Calculated properties

r2SCAN meta-GGA run on Ti4Mo3 (#8) finished: near-Fermi-level density of states (DOS, window half-width ≈ 0.2 eV) = 1.084 states/eV per atom
AM05 run on Co3Cu, slab cut parallel to the (11-20) plane, about 7 Å thick ({110} on the underlying cubic axes) finished: near-Fermi-level density of states (DOS, window half-width ≈ 0.2 eV) = 1.029 states/eV per atom, spin polarization ratio near the Fermi energy = -70.06 %, largest atomic spin magnetic moment = 1.825 μB
HSEsol+SOC run on (110) NbW2Mo surface (#225), 9.0 Å film (remark: doubtful) finished: near-Fermi-level density of states (DOS, window half-width ≈ 0.2 eV) = 0.558 states/eV per atom
PBEsol+D3 run on Ag4Cu, slab cut parallel to the (0001) plane, about 11 Å thick ({111} on the underlying cubic axes), with Au for the outermost Ag finished: near-Fermi-level density of states (DOS, window half-width ≈ 0.2 eV) = 0.293 states/eV per atom
r2SCAN meta-GGA run on (10-10) Co3Zn surface (#166), 5.8 Å film finished: near-Fermi-level density of states (DOS, window half-width ≈ 0.2 eV) = 0.687 states/eV per atom, spin polarization ratio near the Fermi energy = -56.85 %, largest atomic spin magnetic moment = 2.051 μB
r²SCAN+rVV10 run on PdNiSb (F-43m) finished: near-Fermi-level density of states (DOS, window half-width ≈ 0.2 eV) = 0.598 states/eV per atom, Fermi-surface average of v_F = 7.219 10⁵ m/s
WC run on Fe4Rh5Zn (#123) finished: near-Fermi-level density of states (DOS, window half-width ≈ 0.2 eV) = 0.779 states/eV per atom, spin polarization ratio near the Fermi energy = -67.64 %, largest atomic spin magnetic moment = 3.105 μB
r2SCAN meta-GGA run on (010) Ta5Pt surface (#65), 6.7 Å film finished: near-Fermi-level density of states (DOS, window half-width ≈ 0.2 eV) = 1.160 states/eV per atom
DFT-LDA run on Mg3CuAl3Ge2 (#189) finished: near-Fermi-level density of states (DOS, window half-width ≈ 0.2 eV) = 0.314 states/eV per atom
GGA-PBEsol run on Pd5Ag, (010) film, about 12 Å thick, with Ni for the outermost Pd finished: near-Fermi-level density of states (DOS, window half-width ≈ 0.2 eV) = 1.593 states/eV per atom, spin polarization ratio near the Fermi energy = -61.12 %, largest atomic spin magnetic moment = 0.867 μB
r2SCAN meta-GGA run on (110) Zr3Mn2Au surface (#123), 8.9 Å film finished: near-Fermi-level density of states (DOS, window half-width ≈ 0.2 eV) = 0.792 states/eV per atom, spin polarization ratio near the Fermi energy = -1.81 %, largest atomic spin magnetic moment = 3.658 μB
r2SCAN meta-GGA run on (10-11) RhPt4 surface (#166), 9.5 Å film finished: near-Fermi-level density of states (DOS, window half-width ≈ 0.2 eV) = 1.744 states/eV per atom
GGA-PBEsol run on (110) Ti3Cu2Al4 surface (#12), 11.2 Å film finished: near-Fermi-level density of states (DOS, window half-width ≈ 0.2 eV) = 0.765 states/eV per atom
r2SCAN meta-GGA run on Ti3AlO (Cmcm), (110) surface, 8.7 Å film finished: near-Fermi-level density of states (DOS, window half-width ≈ 0.2 eV) = 0.912 states/eV per atom
r²SCAN+SOC run on (10-10) BaCu2Al surface (#194), 11.1 Å film (remark: doubtful) finished: near-Fermi-level density of states (DOS, window half-width ≈ 0.2 eV) = 0.448 states/eV per atom
HSE06 hybrid DFT run on (110) Heusler YCu2In surface (#225), 6.9 Å film finished: near-Fermi-level density of states (DOS, window half-width ≈ 0.2 eV) = 0.444 states/eV per atom
DFT-LDA run on (100) PtAu3 surface (#139), 4.1 Å film finished: near-Fermi-level density of states (DOS, window half-width ≈ 0.2 eV) = 0.600 states/eV per atom
MS-PBEl run on UCuPO (#129) finished: near-Fermi-level density of states (DOS, window half-width ≈ 0.2 eV) = 1.145 states/eV per atom, spin polarization ratio near the Fermi energy = 95.27 %, largest atomic spin magnetic moment = 1.974 μB [experimental value: ordered moment = 2.42 μB (for U, 2 K, neutron powder diffraction)]
HSE06 hybrid DFT run on (100) IrAu2Zn5 surface (#139), 6.0 Å film finished: near-Fermi-level density of states (DOS, window half-width ≈ 0.2 eV) = 0.220 states/eV per atom
rVV10 run on InAlTe3 (#160), freestanding sheet, 1 layer finished: near-Fermi-level density of states (DOS, window half-width ≈ 0.2 eV) = 0.370 states/eV per atom
r2SCAN meta-GGA run on RhCo8 (#139) finished: near-Fermi-level density of states (DOS, window half-width ≈ 0.2 eV) = 0.725 states/eV per atom, spin polarization ratio near the Fermi energy = -63.52 %, Hill-averaged shear modulus G_H = 103.3 GPa, E_VRH = 266.4 GPa, C11 = 379.3 GPa, C12 = 77.49 GPa
OFR2 run on Y2InSn2 (P4/mbm) (remark: doubtful) finished: near-Fermi-level density of states (DOS, window half-width ≈ 0.2 eV) = 0.584 states/eV per atom
MS-PBEl run on MgIrZn2 (#139) finished: near-Fermi-level density of states (DOS, window half-width ≈ 0.2 eV) = 0.342 states/eV per atom, Fermi-surface average of v_F = 7.157 10⁵ m/s
DFT-LDA run on Sc4SnBiN2 (P-6m2), (11-20) surface, 6.6 Å film finished: near-Fermi-level density of states (DOS, window half-width ≈ 0.2 eV) = 0.696 states/eV per atom